Calculated properties

Co2Hf3Ta2 (C2/m, no. 12) by DFT-r2SCAN → a-axis lattice constant 10.83 Å, cell length b 3.091 Å, unit-cell parameter c 8.016 Å, ρ_calc 13.87 g/cc, nearest-neighbor distance averaged over all atoms 2.550 Å, β (conventional cell) 115.0 degrees
As2Bi3SbY6 (C2/m, no. 12), at 2 GPa by DFT-r2SCAN → a-axis lattice constant 18.75 Å, cell length b 4.284 Å, unit-cell parameter c 8.624 Å, ρ_calc 7.063 g/cc, nearest-neighbor distance averaged over all atoms 2.970 Å, minimum first-shell distance around Sb 3.027 Å
copper(I) dicyanamide (Cmcm, no. 63) by HSE06+D3 → a-axis lattice constant 3.610 Å, cell length b 6.276 Å, unit-cell parameter c 15.65 Å, ρ_calc 2.427 g/cc, nearest-neighbor distance averaged over all atoms 1.290 Å, minimum first-shell distance around Cu 1.809 Å; vs experiment: a = 3.563, b = 6.111, c = 15.259 Å (293 K, powder X-ray diffraction, on the paper's own axes)
BrCu2Ga4IS6 (P1, no. 1), at 3 GPa by DFT-HSE06 → a-axis lattice constant 6.463 Å, cell length b 7.337 Å, unit-cell parameter c 7.568 Å, ρ_calc 4.502 g/cc, nearest-neighbor distance averaged over all atoms 2.283 Å, minimum first-shell distance around Ga 2.249 Å
Mn3Ni4Pt4 (Immm, no. 71), -2.25% biaxial strain in the (001) plane by DFT-PBEsol (remark: not the ground state) → a-axis lattice constant 2.634 Å, cell length b 3.451 Å, unit-cell parameter c 29.98 Å, ρ_calc 14.38 g/cc, nearest-neighbor distance averaged over all atoms 2.532 Å, minimum first-shell distance around Mn 2.487 Å
Ga2HfZr (I-4m2, no. 119) by DFT-r2SCAN (remark: doubtful: the cell may not be fully relaxed) → a-axis lattice constant 3.846 Å, unit-cell parameter c 20.25 Å, ρ_calc 9.071 g/cc
Pd5ReSi (P4/mmm, no. 123) by DFT-r2SCAN → a-axis lattice constant 3.939 Å, unit-cell parameter c 6.833 Å, ρ_calc 11.69 g/cc, nearest-neighbor distance averaged over all atoms 2.537 Å
HfN2TiZr (Cm, no. 8) by DFT-r2SCAN → a-axis lattice constant 10.10 Å, cell length b 4.642 Å, unit-cell parameter c 6.183 Å, ρ_calc 8.671 g/cc, nearest-neighbor distance averaged over all atoms 2.114 Å, β (conventional cell) 114.0 degrees
AuCs3Ge4 (Pmmn, no. 59), +2.4% biaxial strain in the (001) plane by DFT-r2SCAN → a-axis lattice constant 7.435 Å, cell length b 13.46 Å, unit-cell parameter c 6.124 Å, ρ_calc 4.801 g/cc, nearest-neighbor distance averaged over all atoms 2.993 Å, minimum first-shell distance around Ge 2.550 Å; vs experiment: AuCs3Ge4 (Pmmn): a = 7.179, b = 12.993, c = 6.122 Å (on the paper's own axes)
Ge5SiV2W (P1, no. 1), -3.6% uniaxial strain along [010] by DFT-r2SCAN → a-axis lattice constant 4.754 Å, cell length b 4.600 Å, unit-cell parameter c 6.590 Å, ρ_calc 8.906 g/cc, nearest-neighbor distance averaged over all atoms 2.544 Å, minimum first-shell distance around V 2.539 Å
Ba2Hf3O9Sr (P4/mmm, no. 123) by DFT-r2SCAN → a-axis lattice constant 4.144 Å, unit-cell parameter c 12.43 Å, ρ_calc 8.102 g/cc, nearest-neighbor distance averaged over all atoms 2.236 Å, minimum first-shell distance around Hf 2.037 Å, longest Hf–X distance (X = first-shell neighbor) 2.094 Å
AlTi5 (P-62m, no. 189) by DFT-r2SCAN → a-axis lattice constant 5.026 Å, unit-cell parameter c 4.632 Å, ρ_calc 4.363 g/cc, nearest-neighbor distance averaged over all atoms 2.824 Å